Calculated properties

1. tetragonal Ru2CaPAs (I4mm, no. 107): TPSS (remark: doubtful: it includes the strain energy of another functional's geometry) energy of formation -0.7 eV/atom
2. cassiterite (SnO2), (001) in-plane biaxial strain of +1%: DFT (LDA) mean in-plane stress, positive in tension 3.051 GPa
3. tetragonal AuBr (P4_2/ncm, no. 138): optB88-vdW volume 28 Å³/atom; vs experiment: volume 28.02 Å³/atom (diffraction)
4. trigonal ordered Ga0.5Al0.5As0.5Sb0.5 (P3m1, no. 156): optB88-vdW energy of formation -0.3 eV/atom